* tungsten diselenide, ultrathin sheet, bilayer, parallel stacking, Se over W: DFT-PBE (remark: doubtful) CBM depth below vacuum 3.6 eV
* GaSe, sheet, two layers, parallel, Se over Ga: r²SCAN+D3(BJ) VBM depth below vacuum 5.7 eV
* TaSSe, ultrathin sheet, 2L, θ = 180°, Se atop S: PBE+D3(BJ) a-axis lattice constant 3.370 angstrom, average nearest-neighbor distance ⟨dNN⟩ 2.512 angstrom, distance between the outermost atomic planes 9.906 angstrom, distance between the centres of the two layers 6.657 angstrom
* CdZn3SeSTe2 in P3m1, 1 + 1 superlattice: PET-OMat-S+D3(BJ) (machine-learned potential) bulk modulus B 51 GPa
* Bi2Se2Te, ultrathin sheet: DFT (LDA) VBM depth below vacuum 6.1 eV
* InMgSiN3 in Cc: DFT-PBEsol volume 12 Å3/atom
* Mo4NiPtAg2 in Pmm2, 1 + 1 superlattice: EAM (force field) volume 16 Å3/atom
* TiCl4 in P2/c: MACE-MPA-0+D3(BJ) (machine-learned potential) volume 26 Å3/atom; vs lab value: TiCl4 (P21/c): volume 29.62 Å³/atom (150 K, diffraction)
* platinum diselenide, ultrathin sheet, bilayer, parallel stacking, Se over Pt: PBE+D3(BJ) VBM depth below vacuum 5.1 eV
* Fe2PtB3 in #63: MACE-MPA-0 (machine-learned potential) (remark: not the ground state; doubtful: it relaxed to a cell whose proportions differ from the given one's by over 8%) volume 9 Å3/atom
* Li2VS2 in Fmm2: DFT-PBE density of electronic states g(E) within roughly 0.4 eV on either side of the Fermi level 0.487 states/eV per atom, spin polarization around the Fermi energy 33.06 %, highest spin magnetic moment among all atomic sites 1.458 μB
* CeLaTa2S2 in P4mm: MS2 density of electronic states g(E) within roughly 0.4 eV on either side of the Fermi level 1.258 states/eV per atom
* InSbSe2Te, ultrathin sheet, bilayer, parallel stacking, Te above subsurface Se: PBE+D3(BJ) (remark: doubtful) VBM depth below vacuum 5.6 eV
* Ga6As4BiSb in #115, superlattice with 1/1 periodicity: MACE-MPA-0 (machine-learned potential) VRH shear modulus G 24.61 GPa, isotropic Young's modulus in the Voigt–Reuss–Hill (VRH) scheme 63.58 GPa
* HfTaNb2C4 in #187, superlattice with 1/1 periodicity: DFT-PBE formation energy per atom -0.5 eV atom⁻¹
* Mg3O2S in #164: SevenNet-l3i5 (machine-learned potential) volume 12 Å3/atom
* RbAu3PBr in #156: DFT-PBEsol VRH shear modulus G 8.48 GPa, isotropic Young's modulus in the Voigt–Reuss–Hill (VRH) scheme 21.63 GPa, elastic tensor component C11 42.87 GPa, elastic tensor component C12 18.36 GPa, elastic tensor component C13 10.05 GPa, elastic tensor component C33 12.90 GPa
* cadmium chloride, ultrathin sheet, bilayer, parallel stacking, Cl over Cd: r²SCAN+D3(BJ) interlayer binding energy Eb of the two sheets 0.184 J/m2
* ordered GaSe0.5S0.5, ultrathin sheet, bilayer, parallel stacking, S over Ga: PBE+D3(BJ) (remark: doubtful) CBM depth below vacuum 3.7 eV
* HgZnSeS in P3m1: DFT-PBEsol (remark: doubtful: the gap is so narrow that the bands may be inverted) orientationally averaged effective hole mass (harmonic average) 0.085 m_0
* YInOSe in #25: MACE-MPA-0 (machine-learned potential) maximum zone-centre phonon frequency ω_max of the modelled cell 436.8 cm⁻¹
* H-phase Ti2AlN: DFT (LDA) density of electronic states g(E) within roughly 0.4 eV on either side of the Fermi level 0.459 states/eV per atom
* Nb4AlGaC2 in #187, superlattice with 3/3 periodicity: DFT-PBE formation energy per atom -0.6 eV atom⁻¹
* WAl5 in P6322: LDA (VWN) calculated band gap 0.0 eV